DFT results

Formula, Space group, System, experiment, Method, Remark, Result
NiPtGe2 (010) surface, Pmc21, 18.2 Å thick film, -, DFT-PBE, -, work function 4.71 eV
MgZnGa4O8, F-43m, "neutral Ga vacancy, 28-atom cell, from the pure elements", -, MACE-MPA-0 (machine-learned potential), -, defect formation enthalpy ΔH_f 8.98 eV
Mo2SSe3, P2/m, "freestanding sheet, 3 monolayers", -, PBE+D3(BJ), -, theoretical direct band gap 1.246 eV
Cd4Hg4Se4Te3S, Imm2, -, -, DFT-PBE, -, avg. distance from S to its 4 NNs 2.648 Å
LiZnPS4, I-4, -, optical gap 3.38 eV (at an unstated temperature), HSE06@PBE, -, theoretical E_g 3.80 eV
SnGe7, Pmm2, "Sn-site Sb (Sb_Sn), 1-in-4 replacement", -, DFT-PBE, doubtful, average DOS within approximately ±0.4 eV of the Fermi level 0.128 states/eV per atom
2H-SiGe, -, -, -, DFT-PBEsol, -, length of lattice vector a 3.912 Å; cell parameter along the c axis 6.463 Å
B1 lithium chloride (110) surface, -, 9.0 Å thick film, -, MS2, -, conduction band minimum below the vacuum level 1.31 eV
VLi6Br2Cl6, Fm-3m, -, -, DFT-PBE, -, largest local spin magnetic moment μ_spin 2.537 μB
O3-sodium cobalt oxide, -, "neutral O interstitial (O_i), relative to the pure elements, supercell of 28 atoms", -, DFT-r2SCAN, -, defect formation enthalpy ΔH_f 2.21 eV
Sn2ZrHfO8, I-4, -, -, DFT-PBE, doubtful, avg. NN distance r_NN 2.028 Å
HP3-silicon disulfide (110) surface, -, 13.3 Å thick film, -, PBE+D3(BJ), -, valence band maximum below the vacuum level 6.67 eV
NaCl-type silver iodide (110) surface, -, 8.5 Å thick film, -, DFT (LDA), -, valence band maximum below the vacuum level 5.18 eV
CoVSi, I-4m2, "neutral vanadium antisite on the Co site, -1% biaxial strain in the (001) plane of the ordered structure, 24-atom supercell, referenced to the pure elements", -, DFT-PBE, doubtful: it includes the strain energy of another functional's geometry, defect formation enthalpy ΔH_f 4.38 eV
AlIn3GaP5, Pm, -, -, DFT-PBE, -, "orientationally averaged effective hole mass (harmonic average) 0.188 mₑ; energy of mixing ΔE_mix (reference states: In4GaP5 and Al4GaP5, both in space group R3m) 7.887 meV/atom"
beta-brass (ZnCu), Pm-3m, "(110) face, 18.8 Å thick film", "bulk ZnCu (Pm-3m): band gap 0 eV (metallic, no gap)", revPBE+D3(BJ), -, theoretical E_g 0.00 eV